Calculated properties

crystal	space group	method	atomic volume [Å³ per atom]	measured
tetragonal LaNi₂	I4₁/amd, No. 141	r²SCAN	19.0	LaNi2 (Fd-3m): volume = 16.80 Å³/atom (diffraction)
orthorhombic BaHgS₂	Pmc2₁, No. 26	r2SCAN+rVV10	28.2	volume = 27.86 Å³/atom (296 K, diffraction)
tetragonal Ti₂Au₂Cd₅	I4/mmm, No. 139	r2SCAN+rVV10	19.0	-
cubic Rb₂SnF₆	Fm3̄m, No. 225	r²SCAN	18.5	-
Cd2BeO3	Cmc21	HSE	12.1	-
rhombohedral MgTa₄H₆	R3̄m, No. 166	r²SCAN	9.9	-
orthorhombic Sc₆Sn₅	Ibam, No. 72	r²SCAN	23.4	-
trigonal CaAs₂O₆	P3̄1m, No. 162	r²SCAN	11.5	-